First-principles data

Formula  Space group  Case  Functional  Result  observed
BiSbBr2  C2/m  -  r2SCAN+rVV10  ρ 6.02 g/cm3; energy above the convex hull of competing phases 28 meV atom⁻¹; E_coh per atom 2.59 eV per atom  -
Pb2Ge10Te11I2  R-3m  spin polarisation off  r2SCAN+rVV10  ΔEf -0.13 eV per atom  -
YbAg4  I4/m  -  r2SCAN  ΔEf -0.18 eV per atom  -
CsSc(CO3)2  R-3m  -  r2SCAN  calculated minimum direct band gap 3.64 eV  -
TiReTc  P4/mmm  -  r2SCAN  ΔEf -0.38 eV per atom  -
GeSi9  I-4m2  -  HSE06  calculated minimum direct band gap 1.06 eV; ρ 2.65 g/cm3; energy above the convex hull of competing phases 6 meV atom⁻¹  -
HoCoIn5  P4/mmm  -  PBEsol  direction-averaged CLTE (PBEsol, full QHA, T = 300 K) 16.3 10⁻⁶/K; degree of compensation of positive thermal expansion by NTE modes at T = 300 K, calculated with PBEsol 0.0 %  -
HfS2  R-3m  -  HSE06  calculated minimum direct band gap 3.00 eV  -
beta-P4S5  -  -  r2SCAN+rVV10  volume per atom 23.0 Å³ per atom  volume = 23.20 Å³/atom (diffraction)
Na2CaB2O5  C2  -  r2SCAN  static dielectric constant ε0 6.1  -
Ti4Cu3  P6/mmm  -  r2SCAN  net spin moment 0.00 μB/atom  -
ZnPt(CN)4  P-42m  -  r2SCAN  optical dielectric constant calculated with r2SCAN 3.25  -
GeTe  P63mc  -  r2SCAN+rVV10  ΔEf 0.09 eV per atom  GeTe (R3m): formation enthalpy = -32.64 kJ/mol (298 K)
La2RuI  R-3m  -  r2SCAN+rVV10  maximum directional plasma frequency ωp,max 3.51 eV; ωp,mid/ωp,min 1.8  -
Ta3Ni4P4  Pm  -  r2SCAN  root-mean-square band velocity at EF 2.12 10⁵ m/s  -
Ag2PbBr4  I4/mmm  -  r2SCAN  ρ 6.05 g/cm3  -